Calculated properties

| Crystal | Symmetry | Case | Functional | Remark | Result | experimental value |
|---|---|---|---|---|---|---|
| MgFeGaO4 | Imma | - | r2SCAN | - | density 4.80 g/cm³; decomposition energy (negative if stable) 59 meV/atom; E_coh per atom 5.12 eV per atom | - |
| Er5Si3 | P63/mcm | - | r2SCAN | - | shear modulus G 62 GPa; Young's modulus 148 GPa | - |
| RuSn | Pm-3m | - | r2SCAN | - | density 11.05 g/cm³; decomposition energy (negative if stable) 63 meV/atom; E_coh per atom 4.84 eV per atom; DOS(E_F) 0.17 per eV per atom | - |
| As2Te2S | R-3m | - | r2SCAN+D4 | - | formation energy -0.03 eV per atom | - |
| ordered Mg0.25Zn0.75S | P-43m | - | r2SCAN | - | theoretical direct gap E_g^dir 2.94 eV | Mg0.25Zn0.75S (alloy, P63mc): band gap = 3.95 eV (film, 300 K, optical transmission) |
| Y2Ge3 | Immm | - | r2SCAN | - | mean formation energy of a set of vacancies 1.40 eV | - |
| ZrMoO4(11-1) | P2/c | - | r2SCAN+U+rVV10 | - | surface energy γ 1.39 J m-2 | - |
| AgSn2Sb3(010) | Cc | - | r2SCAN | - | surface energy γ 0.47 J m-2 | - |
| SmTiGe | I4/mmm | no spin | r2SCAN | - | mean atomic volume 21.9 Å3/atom | SmTiGe (I4/mmm): volume = 21.49 Å³/atom (diffraction) |
| Y6Bi17VO36 | P1 | - | HSE06 | - | theoretical bandgap 2.53 eV | - |
| ordered Mg0.5Cd0.5S | P-4m2 | C atom occupying a S lattice site | r2SCAN, against HSE06's band edges | - | depth of the donor charge transition level from the CBM 2.21 eV; acceptor level position above E_v 1.71 eV | - |
| PtSiSb(001) | Pbca | - | r2SCAN | - | workfunction 5.03 eV | - |
| MoFeB | Pnma | - | r2SCAN | - | shear modulus G 166 GPa; Young's modulus 412 GPa | - |
| Y2AgSe | P63/mmc | - | r2SCAN | the magnetic order is undecided | total magnetic moment per atom 0.00 μB per atom | - |
| NaGeTe2 | P-1 | neutral Te vacancy, Te-rich | r2SCAN+rVV10 | - | ΔE_f 0.71 eV | - |
| CsLuZnSe3 | Cmcm | elements: metals | r2SCAN+rVV10 | - | E_form of the lowest-energy stoichiometric antisite pair 2.14 eV | - |
| Ag2SiTe2Se | Cmc21 | - | HSE06 with spin-orbit coupling where it matters, averaged at 300 K, over all directions | - | ⟨m_h*⟩ (HSE06) 0.81 mₑ | - |
| La2MgGeO6 | R-3 | - | r2SCAN | - | density 6.66 g/cm³; decomposition energy (negative if stable) -26 meV/atom; E_coh per atom 6.15 eV per atom | - |
| NaYP2O7 | P21/m | - | an estimate of Ce³⁺'s light (r2SCAN+U ΔSCF and a learned potential's force constants) | in a strongly distorted host | estimated Stokes shift of the Ce³⁺ emission 0.19 eV; estimated FWHM of each of the two Ce³⁺ emission bands at 300 K 186 meV | - |
| CuHg2GaSe4 | I-42m | - | HSEsol | - | total magnetic moment per atom 0.00 μB per atom | - |
| NdCo2Ge2(103) | I4/mmm | slab: large | r2SCAN | - | r²SCAN adsorption energy of H -0.13 eV; r²SCAN adsorption energy of S -1.55 eV; hydrogen adsorption energy minus sulfur adsorption energy with the r2SCAN meta-GGA functional 1.42 eV | - |
| LaCoSi | P4/nmm | - | rev-vdW-DF2 | - | mean atomic volume 19.4 Å3/atom | - |
| CsLiSe | P4/nmm | - | HSE06 | - | theoretical direct gap E_g^dir 3.37 eV | - |
| TeSe2(100) | C2 | - | the study of adsorption in HSE06 (starting from r2SCAN+rVV10's structures) | - | CO adsorption energy (HSE06) 0.01 eV | - |